Computed values

cubic perovskite lead metastannate, at 8 GPa | DFT (PBE) | volume 13.4 Å³ per atom; vs experimental value: PbSnO3 (Fd-3m) at ambient pressure: volume 15.39 Å³/atom (diffraction)
BaZnNF in P4/nmm | DFT (PBE) | bulk modulus 70 GPa
Nb$_2$MoGe$_2$Si$_4$ in Cm | AM05 | density of states within about 0.2 eV of the Fermi level 0.309 states/eV per atom
TaVSe$_5$ in Pm, +2% biaxial strain in the (001) plane, other dimensions held | DFT (LDA) | theoretical band gap 0.25 eV
Ba$_2$PbSnO$_6$ in P4/mmm, -0.75% biaxial strain in the (001) plane | DFT (PBEsol) | lattice constant a 5.914 Å | lattice constant c 4.231 Å | density 7.816 g/cm³ | mean distance to the nearest neighbour 2.247 Å | shortest distance from Sn to its first shell of neighbours 2.041 Å | longest distance from Sn to its first shell of neighbours 2.115 Å
Li$_3$In in Fm$\bar{3}$m, -1.5% uniaxial strain along [110] | DFT (PBE) | volume 18.2 Å³ per atom
2H-gallium(III) arsenide | PBEsol0 | theoretical band gap 1.79 eV; vs experimental value: GaAs (zincblende, F-43m): band gap 1.42 eV (300 K, spectroscopic ellipsometry)
Mg$_4$Te$_3$Se in P$\bar{4}$3m | PET-OMat-S+D3(BJ) (machine-learned potential) | formation energy -0.90 eV per atom
InGa$_3$N$_4$ in Pm | DFT (PBE) | volume 12.8 Å³ per atom
YGa$_3$O$_6$ in R3 | PET-OMat-S (machine-learned potential) | volume 11.1 Å³ per atom
AuSn$_2$ in Fm$\bar{3}$m, on the lattice of IrSn2 | DFT (LDA) | density of states within about 0.2 eV of the Fermi level 0.471 states/eV per atom | elastic constant C11 219.7 GPa | elastic constant C12 161.9 GPa | elastic constant C44 -18.22 GPa
cubic CaVO3 in Pm-3m | PBE+U | density of states within about 0.2 eV of the Fermi level 0.272 states/eV per atom | spin polarisation near the Fermi level 100 % | largest spin moment on one atom 1.111 μB
GaSb in P4/nmm | DFT (r2SCAN) (remark: doubtful: it includes the strain energy of another functional's geometry) | formation energy 0.27 eV per atom; vs experimental value: GaSb (zincblende, F-43m): formation enthalpy -43.9 kJ/mol, or -0.227 eV/atom (300 K)
orthorhombic perovskite BTO, +3% uniaxial strain along [010], other dimensions held | HSEsol | theoretical band gap 3.91 eV; vs experimental value: unstrained BaTiO3 (perovskite, P4mm): band gap 3.3 eV (approximate)
Ga2AlAs3 in I-4m2, +3% uniaxial strain along [110] | GW (G₀W₀@PBE) | theoretical smallest direct gap 1.208 eV
InAlSe$_2$Te in Cm, +0.75% uniaxial strain along [100] | PBE+D3(BJ) | volume 25.6 Å³ per atom